Simulation summary

formula & symmetry & system & lab value & method & formation energy [eV/atom] \\
\hline
ammonium bromide & P4̄3m & - & NH4Br (solid, Pm-3m): formation enthalpy = -270.8 kJ/mol (298 K) & r2SCAN+rVV10 & -0.60 \\
LiAgO2 & Cmme & - & - & DFT-r2SCAN & -0.84 \\
LiMnO2 & P21/c & - & LiMnO2 (Pmmn): formation enthalpy = -839.4 kJ/mol, or -2.175 eV/atom (powder, 300 K) & DFT-PBEsol & -1.88 \\
Pa₂SiSe & R3̄m & - & - & DFT-r2SCAN & -0.95 \\
SrCdO₂ & Pmmn & - & - & DFT-HSE06 & -1.89 \\
NH4HPCl3 & P-1 & - & - & r2SCAN+D4 & -0.62 \\
KFeSb₂O₅ & C2 & - & - & r2SCAN+U & -1.60 \\
half-Heusler LiMgSb & F-43m & - & - & r2SCANh & -0.52 \\
Li₄Ni₃Fe₄O₁₁ & I4mm & - & - & r2SCAN+U & -1.67 \\
Heusler LiAg₂In & - & - & - & DFT-PBE & -0.22 \\
BaRh₄P₄ & Cmmm & - & - & r2SCAN+rVV10 & -0.90 \\
tantalum(III) fluoride & P6₃/mmc & spin-restricted & - & r2SCAN+rVV10 & -2.33 \\